{"compound": "NaCaPt6Cu2B2", "space_group": "P6/mmm", "method": "DFT (r2SCAN)", "atomic volume [A^3/atom]": 15.5}
{"compound": "K3TaF8 (potassium octafluorotantalate)", "space_group": "P63mc", "method": "DFT (r2SCAN)", "atomic volume [A^3/atom]": 15.2, "experimental value": "volume = 15.53 Å³/atom (298 K, diffraction)"}
{"compound": "PbScHf3Ta2Sb3S18", "space_group": "P321", "method": "DFT (r2SCAN)", "atomic volume [A^3/atom]": 27.3}
{"compound": "Zr8Rh7Bi8", "space_group": "F-43m", "method": "DFT (r2SCAN)", "atomic volume [A^3/atom]": 22.5}
{"compound": "Ag3In2(PO4)3", "space_group": "Ia-3d", "method": "hybrid DFT (HSE06)", "atomic volume [A^3/atom]": 12.1}
{"compound": "TaIr8", "space_group": "I4/mmm", "method": "DFT (r2SCAN)", "atomic volume [A^3/atom]": 14.5}
{"compound": "Co18Ge17B", "space_group": "Imm2", "method": "DFT (r2SCAN)", "atomic volume [A^3/atom]": 13.3}
{"compound": "ScSbSi2S6", "space_group": "R3", "method": "r2SCAN+rVV10", "atomic volume [A^3/atom]": 22.3}
{"compound": "TiPt2Zn", "space_group": "I4/mmm", "method": "DFT (r2SCAN)", "atomic volume [A^3/atom]": 14.7}
{"compound": "BaHf2ZrN4", "space_group": "R-3m", "method": "DFT (r2SCAN)", "atomic volume [A^3/atom]": 13.6}
{"compound": "LaPd3Au2", "space_group": "P6/mmm", "method": "DFT (r2SCAN)", "atomic volume [A^3/atom]": 19.5}
{"compound": "Zr2Pt7Au", "space_group": "Amm2", "method": "DFT (PBEsol)", "atomic volume [A^3/atom]": 16.0}
{"compound": "Hf4Ge4Si4H", "space_group": "Cm", "system": "spin polarisation off", "method": "DFT (r2SCAN)", "atomic volume [A^3/atom]": 15.9}
{"compound": "Ca9Sb2Te6", "space_group": "R-3", "method": "r2SCAN+rVV10", "atomic volume [A^3/atom]": 34.3}
{"compound": "Zn2FeInO5", "space_group": "P63/mmc", "method": "hybrid DFT (HSE06)", "atomic volume [A^3/atom]": 11.9}
{"compound": "CaSc2O4 (calcium scandate)", "space_group": "Cmcm", "method": "DFT (r2SCAN)", "atomic volume [A^3/atom]": 11.8, "experimental value": "CaSc2O4 (Pnma): volume = 11.80 Å³/atom (diffraction)"}
{"compound": "Sc2HfZr6N9", "space_group": "P-31m", "method": "DFT (r2SCAN)", "atomic volume [A^3/atom]": 11.8}
{"compound": "TiSeS", "space_group": "P63mc", "method": "r2SCAN+rVV10", "atomic volume [A^3/atom]": 20.6}
{"compound": "La4O4Se3", "space_group": "Amm2", "method": "hybrid DFT (HSE06)", "atomic volume [A^3/atom]": 21.1, "experimental value": "volume = 21.02 Å³/atom (298 K, diffraction)"}
{"compound": "VWSb", "space_group": "P4/nmm", "method": "DFT (r2SCAN)", "atomic volume [A^3/atom]": 19.0}
{"compound": "Hf8Hg3B4Bi5", "space_group": "P-6m2", "method": "r2SCAN+rVV10", "atomic volume [A^3/atom]": 21.5}
{"compound": "Tl2NbV5O16", "space_group": "P21/m", "method": "DFT (r2SCAN)", "atomic volume [A^3/atom]": 14.6}
{"compound": "NiTi7O16", "space_group": "P-4m2", "method": "DFT (r2SCAN)", "atomic volume [A^3/atom]": 11.2}
{"compound": "Ta8Nb3Ge3C6As3", "space_group": "C2/m", "method": "DFT (r2SCAN)", "atomic volume [A^3/atom]": 14.2}